Calculated properties

[r2SCAN+U+rVV10] Sr2Co2O5 (Ima2): density = 5.32 g/cm³, energy above competing phases = 36 meV/atom, states at Fermi level = 0.31 per eV per atom
[r2SCANh] Sr2NbO3N (I4mm, #107): computed band gap = 2.19 eV
[DD-RSH-CAM with spin-orbit coupling] Hg4OF2 (I-42d): computed band gap = 2.38 eV
[r²SCAN] CuCdPS4 (Pna2_1, #33): volume = 21.3 Å³/atom
[r²SCAN] Be2NbSi2N5 (P3m1, #156): density = 4.20 g/cm³, cohesive energy = 5.91 eV/atom
[HSE] CaI2 (P-3m1, #164): computed band gap = 4.54 eV; vs observed: band gap 6.0 eV
[r²SCAN] cubic SrF2 (Fm-3m, #225): electronic permittivity by r2SCAN = 2.17; vs observed: electronic permittivity 2.08 (square of refractive index, labelled sodium D line)
[r2SCAN+rVV10] Pd2OCl2 (I4_1/amd, #141): net moment = 0.00 μB/atom
[HSE] CsZn4AsP2 (P4/mmm, #123): computed band gap = 0.87 eV
[GGA-PBE] K2Mn3S4 (C222, #21): volume = 22.7 Å³/atom
[r²SCAN] MnCoRuSb (F-43m, #216): energy of formation = -0.18 eV/atom
[r²SCAN] Ba2Cr3NiAs4 (C2/m, #12): largest atomic moment = 3.07 μB, size of the spin polarisation at Fermi level = 0.0 %
[GGA-PBEsol] Rb3Sc2CrO6 (C2/m): density = 4.97 g/cm³
[r²SCAN] AlSiP3 (Pnma): volume = 17.8 Å³/atom; vs observed: volume 17.61 Å³/atom (diffraction)
[HSE06+D3] NaLi2AuO2 (Ibam, #72): volume = 10.9 Å³/atom
[r²SCAN] Li2B2O3F2 (R32): net moment = 0.00 μB/atom